HSE06 predicts that BaSrTl2I6 (R3, #146) (uniaxial strain ε = +4.5% along [0001]) has a computed energy band gap of 4.13 eV.
PBEsol+DMFT gives HfScRu (Pmmm, #47) a computed energy band gap of 0.00 eV.
vdW-DF-cx gives BaLaMn2S5 (P4/mmm) (+1.5% biaxial strain in the (001) plane) a computed energy band gap of 0.00 eV.
r2SCAN+rVV10 gives WSe2 (P-6m2) (at 0.5 GPa) a computed energy band gap of 1.16 eV. Measurements on WSe2 (2H, P63/mmc) at ambient pressure find a band gap of 1.2 eV (bulk, indirect).
SCAN predicts that AlB3Sb4 (R3m, #160) has a computed energy band gap of 0.00 eV.
vdW-DF3-opt1 predicts that C24H12B2N4S4 (P-1, #2) (P = 1.5 GPa) has a computed energy band gap of 0.54 eV.
LDA gives ZrSn2S6 (P-31m, #162) a computed energy band gap of 0.35 eV.
HSE06+D3(BJ) predicts that C48H26N20 (P-1, #2) (P = 3 GPa) (remark: doubtful: the gap is so narrow that the bands may be crossed or inverted) has a computed energy band gap of 0.12 eV.
r2SCAN gives Sc2TaC2 (C2/c, #15) a computed energy band gap of 0.00 eV.
PBEsol predicts that La2Cu2O5 (Pbam, #55) has a computed energy band gap of 0.00 eV.
LC-ωPBE predicts that SrCuSeF (P4/nmm) has a computed energy band gap of 7.43 eV. In experiments on SrCuSeF (P4/nmm), the optical gap is 2.8 eV (at an unstated temperature, by optical transmission, on a film).
HSE06 predicts that ordered SnS0.5Se0.5 (R3m, #160) (at the lattice parameters of Ge2SSe) has a computed energy band gap of 0.00 eV.
r2SCAN gives MgCd4Zn3Se8 (P3m1) a computed energy band gap of 1.20 eV.
TPSS predicts that PdNi4Ag (F-43m, #216) has a computed energy band gap of 0.00 eV.
HSE06 predicts that NbMoTe4 (Amm2) (-0.8% uniaxial strain along [100]) has a computed energy band gap of 0.00 eV.
HSE06 gives FeSi2C6P6 (P-31m, #162) a computed energy band gap of 0.76 eV.
r2SCAN predicts that Cs2Hg2S3 (C2/m) has a computed energy band gap of 0.91 eV.
WC predicts that alpha-MoB2 has a computed energy band gap of 0.00 eV. In the lab, MoB2 (P6/mmm) shows a band gap of 0 eV (hexagonal, metallic, no gap).
r2SCAN predicts that FeTaNbO6 (Cm) (spins parallel) has a computed energy band gap of 0.79 eV.
HSE06 predicts that Ag2HgSiS3Te (Cm, #8) ((010) plane strained biaxially by +2%, remaining dimensions unchanged) has a computed energy band gap of 1.05 eV.
DD-r2SCANH gives CB4Cl6O (R3m) (at 0.5 GPa) a computed energy band gap of 7.36 eV.
HSE06 predicts that Sr2PbB3P3O15 (C2, #5) (uniaxial strain ε = +3% along [100]) has a computed energy band gap of 6.58 eV.
QSGW gives cubic SnO2 (Pa-3, #205) a computed energy band gap of 3.55 eV. As measured, SnO2 (P42/mnm) has a band gap of 3.5 eV (approximate).
GW (G0W0@HSE06) predicts that Cs2GeCl3Br (I4mm, #107) has a computed energy band gap of 3.15 eV.